Formula & Space group & Case & Functional & Result & experiment \\
\hline
trigonal Y2O2S & - & - & PBEsol & lowest optical phonon at the zone centre (negative if imaginary) 140.7 cm⁻¹ & - \\
Hf2SSe3 & P-3m1 & +2% biaxial strain in the (0001) plane & HSE06@PBE & computed smallest direct gap 2.220 eV & unstrained Hf2SSe3 (alloy, P-3m1): band gap = 1.35 eV (300 K, optical absorption edge) \\